Simulation summary

Calculations on AlGa₃P₂Sb₂ [#5] (-3% biaxial strain parallel to (100)) with DFT (LDA) yield a volume of 22.7 Å³/atom.
With DFT-r2SCAN, we obtain for Sr₂CdPSb [#36] a volume of 30.5 Å³/atom.
With HSE06+D3, we obtain for C₅N₄ [#161] (at 2 GPa) a volume of 12.9 Å³/atom.
Calculations on PbAl4Sb4S [R3m] with HISS yield a volume of 30.2 Å³/atom.
Calculations on RbIrSe₂ [#166] with DFT-r2SCAN yield a volume of 24.2 Å³/atom.
With HSE06+D3(BJ), we obtain for monoclinic GaTe [#12] a volume of 28.5 Å³/atom. Experimentally, GaTe (C2/m) has a volume of 29.94 Å³/atom (diffraction).
Calculations on LiTlI₂ [#63] with DFT-r2SCAN yield a volume of 37.2 Å³/atom.
With HSE06+D3(BJ), we obtain for NbOClBr₂ [#5] a volume of 24.5 Å³/atom.
Calculations on CaZrN₂ [#166] with PET-MAD-S 1.6 (machine-learned potential) yield a volume of 13.2 Å³/atom.
With DFT-PBEsol, we obtain for Zr₃Pt₆Fe₂Co [#12] a volume of 15.0 Å³/atom.
Calculations on CuPbGeAs₃ [#1] with DFT-r2SCAN yield a volume of 24.6 Å³/atom.
With DFT-r2SCAN, we obtain for ZrRh2Ag [P4/mmm] a volume of 16.0 Å³/atom.
Calculations on SrPtSb₂ [#65] with optB88-vdW yield a volume of 27.8 Å³/atom.
With BEEF-vdW, we obtain for Pt6Ag2B [Fm-3m] a volume of 15.6 Å³/atom.
Calculations on Ca2ScNbO6 [Fm-3m] with DFT-r2SCAN yield a volume of 12.8 Å³/atom.
Calculations on chalcopyrite MgSiN₂ with DFT-PBEsol yield a volume of 10.6 Å³/atom.